## BaHCl, (100) film, about 9 Å thick
PBE0@PBE results
calculated band-gap energy: 5.4 eV

## CoPt (C2/m), (001) surface, 8.8 Å film
DFT (PBEsol) results
calculated band-gap energy: 0.0 eV
measured: bulk CoPt (phase not stated): band gap = 0 eV (metallic, no gap)

## Mo, (1 1 1) surface plane, 5.4 Å film
DFT (LDA) results
calculated band-gap energy: 0.0 eV
measured: bulk Mo (Im-3m): band gap = 0 eV (a metal, no gap)

## InGaPSb (P3m1), (11-20) surface, 8.4 Å film
DFT (PBEsol) results
calculated band-gap energy: 1.1 eV

## Cs3RbBr2I2 (R-3m), (10-10) surface plane, 7.4 Å film
PBEsol0 results
calculated band-gap energy: 4.4 eV

## Ga2Al3NP4 (Cm)
HSE06@PBE results
calculated band-gap energy: 1.9 eV

## ordered Sc0.5In0.5N, (010) film, about 9 Å thick
DFT (PBE) results
calculated band-gap energy: 1.4 eV

## ordered W0.5Mo0.5Te2 (Pmma)
HSE06@PBE results
calculated band-gap energy: 1.2 eV

## tetragonal perovskite SrZrO3
PBE0@PBE results
calculated band-gap energy: 6.2 eV

## KLiTaNbO6 (R3)
DFT (r2SCAN) results
calculated band-gap energy: 3.2 eV

## Sc2TiSiO7 (Cm)
hybrid DFT (HSE06) results
calculated band-gap energy: 5.9 eV

## SrMg2Bi2 (P-3m1), (11-20) surface plane, 9.7 Å film
HSE06@PBE results
calculated band-gap energy: 1.2 eV

## orthorhombic Ag2SO4
HSE06@PBE results
calculated band-gap energy: 2.9 eV
measured: optical gap = 3.86 eV (at room temperature, by diffuse reflectance, on a polycrystalline sample)

## ordered Cd0.5Zn0.5S (P3m1), (11-20) surface plane, 7.9 Å film
HSE06@PBE results
calculated band-gap energy: 3.2 eV

## ordered GeAs0.5P0.5 (Cm), sheet, 1 layer
r2SCAN+D3(BJ) results
calculated band-gap energy: 1.9 eV

## wurtzite ZnS (P63mc), (11-20) surface plane, 7.7 Å film
HSE06@PBE results
calculated band-gap energy: 3.8 eV
measured: bulk ZnS (2H, P63mc): band gap = 3.91 eV (2 K, gap at Gamma)